Simulation summary

With r²SCAN, we obtain for Ba2InGaO5 in Cm (under biaxial strain of +1% in the (001) plane, other dimensions fixed) a mean nearest-neighbour (NN) spacing of 2.108 angstrom, a shortest Ga nearest-neighbour distance of 1.834 angstrom and a largest Ga–ligand distance in the first coordination shell of 2.154 angstrom.
When MgTiO3 (R-3) is measured, the formation enthalpy is -1572 kJ/mol (powder, 298 K, quoted from thermochemical tables). Calculations on magnesium titanate in I4/m with MS0 (remark: doubtful: it includes the strain energy of another functional's geometry) yield an enthalpy of formation of -3.04 eV per atom.
With r²SCAN, we obtain for Cr4C3O in Cmmm an electronic density of states near the Fermi level (within about 0.2 eV) of 0.478 states/eV per atom, a spin polarization near the Fermi level of 73.14 % and a max. atomic spin moment ms of 2.517 μB.
With r²SCAN, we obtain for CsRbMgH4 in Cmcm an enthalpy of formation of -0.32 eV per atom.
Experimentally, Pd2In3 (P-3m1) has a formation enthalpy of -276.1 kJ/mol (powder, 320 K, tin solution calorimetry). With optB88-vdW, we obtain for Pd2In3 in P6_3/mmc (remark: doubtful: it includes the strain energy of another functional's geometry) an enthalpy of formation of -0.34 eV per atom.
Calculations on MnFe2In3 in P4/mmm with MS1 (remark: not the ground state) yield an electronic density of states near the Fermi level (within about 0.2 eV) of 0.438 states/eV per atom, a spin polarization near the Fermi level of -36.68 % and a max. atomic spin moment ms of 3.445 μB.
Calculations on Sr3Mg2P4 in C2/m with r²SCAN yield a volume of 24.5 Å^3/atom.
With WC, we obtain for Sr3Zn4Si2 in C2/m an electronic density of states near the Fermi level (within about 0.2 eV) of 0.405 states/eV per atom.
With PBEsol, we obtain for Sc8AsPS4 in Amm2 an enthalpy of formation of -1.60 eV per atom.
With MACE-MPA-0 (machine-learned potential), we obtain for RbCuCoTe2 in I-4m2 a G_Hill of 12.57 GPa, a Young's modulus (Voigt–Reuss–Hill average) of 31.54 GPa, an elastic tensor component C11 of 49.40 GPa, an elastic tensor component C12 of 6.64 GPa, an elastic tensor component C13 of 14.20 GPa and an elastic tensor component C33 of 27.53 GPa.
With HSE06+D3, we obtain for C20H16Br2 in P-1 (at 4.5 gigapascals) a unit-cell parameter a of 3.863 angstrom, a b lattice parameter of 7.146 angstrom, a c-axis length of 12.07 angstrom, a D_calc of 2.121 g/cc, a mean nearest-neighbour (NN) spacing of 1.175 angstrom and a shortest H nearest-neighbour distance of 1.077 angstrom.
With PBEsol, we obtain for MoCd6 in Fm-3m (remark: doubtful) an electronic density of states near the Fermi level (within about 0.2 eV) of 0.688 states/eV per atom, a spin polarization near the Fermi level of -17.22 % and a max. atomic spin moment ms of 0.124 μB.
With rVV10, we obtain for 2H-tantalum diselenide (uniaxial strain ε = -2.4% along [1-100]) an electronic density of states near the Fermi level (within about 0.2 eV) of 0.847 states/eV per atom, an energy relative to the unstrained structure of 5.159 meV per atom and a uniaxial stress (tension positive) of -3.026 GPa.
Calculations on rocksalt indium monotelluride (uniaxial strain ε = -1% along [110]) with HSE03 yield an electronic density of states near the Fermi level (within about 0.2 eV) of 0.454 states/eV per atom and a Fermi velocity averaged over the Fermi surface of 10.09 10⁵ m/s.
Calculations on Ta2Co2AlSb in I-42d with SevenNet-0 (machine-learned potential) yield a bulk modulus of 170 GPa.
When C14H20MnN2O10 (P-1) is measured, the volume is 9.37 Å³/atom (295 K, diffraction). With r²SCAN+D3(BJ), we obtain for C14H20MnN2O10 in P-1 a volume of 8.8 Å^3/atom.
Calculations on In5GaP3Sb3 in P3m1 (uniaxial strain ε = +1.2% along [0001]) with PET-MAD-S 1.6 (machine-learned potential) yield an energy relative to the unstrained structure of 1.147 meV per atom and a uniaxial stress (tension positive) of 1.058 GPa.
Calculations on hexagonal Laves phase Mn2Co3Ge (biaxial ε∥ = -1%, (11-20) plane) with r²SCAN yield a volume of 12.6 Å^3/atom.
With PBEsol, we obtain for V4Al3 in I4/mmm a volume of 14.0 Å^3/atom.
Calculations on Ru4IrRhSi2 in P-4m2 (at the lattice parameters of Fe4IrRhSi2) with r²SCAN yield a net spin moment of 0.70 μB per atom.
With MACE-MPA-0 (machine-learned potential), we obtain for TiNbC2 in P4/mmm a volume of 10.8 Å^3/atom.
With r²SCAN, we obtain for Sc4RuCo in I422 (at 8 GPa) an electronic density of states near the Fermi level (within about 0.2 eV) of 0.889 states/eV per atom.
With r²SCAN+D4, we obtain for Al4PAs3 in Amm2 a hole conductivity effective mass (directional harmonic mean) of 0.289 m_0.
Calculations on CuAl3P2Se2 in P-4m2 with vdW-DF-cx yield a G_Hill of 33.22 GPa, a Young's modulus (Voigt–Reuss–Hill average) of 86.96 GPa, an elastic tensor component C11 of 131.1 GPa, an elastic tensor component C12 of 37.52 GPa and an elastic tensor component C13 of 60.45 GPa.